Zr8Sn3Ge (I4mm) / PET-OMat-S (machine-learned potential) / G_VRH 32.74 GPa / Hill-averaged Young's modulus 88.66 GPa / highest Gamma-point phonon wavenumber of the calculated cell 241.6 1/cm / Zr₂Ge–Zr₂Sn mixing energy (P4/nmm endmembers as reference) 13.44 meV atom⁻¹ / Hill-averaged Poisson ratio 0.354 / longitudinal acoustic velocity (polycrystalline average) 4.495 km s⁻¹
Cd₄HgS₂Te₃ (R3m) / Stillinger-Weber (force field) / stiffness matrix element C44 21.66 GPa / Hill-averaged Poisson ratio 0.292 / longitudinal acoustic velocity (polycrystalline average) 3.591 km s⁻¹ / polycrystalline shear wave velocity 1.947 km s⁻¹ / θD from the mean sound velocity 208.1 K
Co₄NiSc₅ (P4/mmm) / HISS / calculated bandgap energy 0.0 eV
smithsonite (CO₃Zn) (R-3c) / PBE0 / calculated bandgap energy 6.6 eV
H₆Rb₂Sn (P-3m1), in the K₂SnH₆ lattice / DFT (r2SCAN) (remark: without LO-TO splitting) / highest Γ-point phonon frequency 1653 1/cm
CuNiRu₂ (P4mm) / MACE-MPA-0 (machine-learned potential) / stiffness matrix element C44 133.3 GPa / Hill-averaged Poisson ratio 0.292 / longitudinal acoustic velocity (polycrystalline average) 5.702 km s⁻¹ / polycrystalline shear wave velocity 3.088 km s⁻¹ / θD from the mean sound velocity 438.4 K
AgCa₄Pd₄Zn (C2/m) / r2SCAN+SOC (remark: doubtful: it includes the strain energy of another functional's geometry) / ΔHf -0.7 eV per atom
AlCu₂Mg₈Zn (P422), -1% strain applied along the [001] axis / SevenNet-l3i5 (machine-learned potential) / E_strain 0.401 meV atom⁻¹ / σ_uniaxial (tensile > 0) -0.670 GPa
Li3Ag (Cmmm) / DFT (r2SCAN) / room-temperature resistivity 12 μΩ-cm
ordered AlAs₀.₈Sb₀.₂ (I-4m2) / DFT-PBEsol / G_VRH 36.76 GPa / Hill-averaged Young's modulus 93.38 GPa / stiffness matrix element C11 124.6 GPa / stiffness matrix element C12 28.27 GPa / stiffness matrix element C13 51.09 GPa
Al₃Au₂HfNiTi₂ (Amm2), in the HfTi₂Rh₂NiAl₃ lattice / r2SCAN+rVV10 / density of states within about 0.2 eV of the Fermi energy 0.612 states/eV per atom
Al₃Li₂NiY₃ (P-62m) / optB86b-vdW (remark: doubtful: it includes the strain energy of another functional's geometry) / ΔHf -0.3 eV per atom
ordered Mg₀.₇₅Zn₀.₂₅O (Pmmm), -3% strain applied along the [010] axis / DFT (r2SCAN) / lattice parameter a 3.011 Å / cell parameter along the b axis 4.087 Å / unit-cell parameter c 6.017 Å / crystallographic density Dx 4.537 g/cm^3 / ⟨dNN⟩ 2.044 Å / shortest Mg nearest-neighbour distance 2.044 Å
AlCaMgZn (F-43m), at a pressure of 3 GPa / hybrid DFT (HSE06) / wavenumber of the lowest-lying optical phonon at the Brillouin zone centre (negative if imaginary) 127.3 1/cm
AuCu (P-3m1) / WC / density of states within about 0.2 eV of the Fermi energy 0.318 states/eV per atom / Fermi-surface average of vF 10.52 10⁵ m/s
S₂TeZn₃ (P3m1) / DFT-PBEsol (remark: without LO-TO splitting) / highest Γ-point phonon frequency 330 1/cm
K₂Se₄TlV (I-42m), -1% strain applied along the [001] axis / DD-PBE0 / calculated direct gap Eg,dir 2.470 eV
Ba3TiSn2O9 (P-3m1) / PET-MAD-S 1.6 (machine-learned potential) / volume per atom 14 Å3/atom
ordered Si₀.₅Ge₀.₅ (R-3m), (11-20) biaxial strain, ε = +2% / Tersoff (force field) (remark: without LO-TO splitting) / highest Γ-point phonon frequency 496 1/cm; vs measured: Si0.5Ge0.5 (diamond-type random alloy, Fd-3m): highest zone-centre phonon = 490 cm⁻¹ (film, 300 K, Raman scattering)
AlO₄W (Cmmm), (001) biaxial strain, ε = +2% / DFT (LDA) / wavenumber of the lowest-lying optical phonon at the Brillouin zone centre (negative if imaginary) 154.5 1/cm
Ca₂O₃Zn (Immm) / hybrid DFT (HSE06) / volume per atom 13 Å3/atom
LaYIn2S6 (Pmn21) / optB88-vdW / directional harmonic mean hole mass ⟨1/mh*⟩⁻¹ 0.589 m_e
AuZn₂ (C2/m) / DFT-PBEsol / density of states within about 0.4 eV of the Fermi energy 0.244 states/eV per atom / highest Gamma-point phonon wavenumber of the calculated cell 202.0 1/cm
CoAlF5 (Immm) / DFT (r2SCAN) (remark: without LO-TO splitting) / highest Γ-point phonon frequency 751 1/cm
half-Heusler GePtTi, at a pressure of 15 GPa / SCAN / volume per atom 16 Å3/atom
B₈MnW₃ (Fmmm) / r2SCAN+rVV10 (remark: not the ground state) / calculated bandgap energy 0.0 eV
TiCuAl2 (Fm-3m) / DFT-PBEsol / calculated bandgap energy 0.0 eV
CsRbCaBrI3 (Imm2) / PET-MAD-S 1.6 (machine-learned potential) / bulk modulus K 13 GPa
Co₃RuY₂ (R-3m) / vdW-DF (remark: doubtful: it includes the strain energy of another functional's geometry) / ΔHf -0.3 eV per atom
Ga4Al3P3Sb4 (R3m) / SevenNet-l3i5 (machine-learned potential) (remark: without LO-TO splitting) / highest Γ-point phonon frequency 391 1/cm
AlIn3N2PAs (P1), -3% uniaxial strain along [001], other dimensions held / hybrid DFT (HSE06) / wavenumber of the lowest-lying optical phonon at the Brillouin zone centre (negative if imaginary) 81.60 1/cm
BeCdSe₂ (I-42d) / PET-OMAD-S (machine-learned potential) (remark: without LO-TO splitting) / highest Γ-point phonon frequency 497 1/cm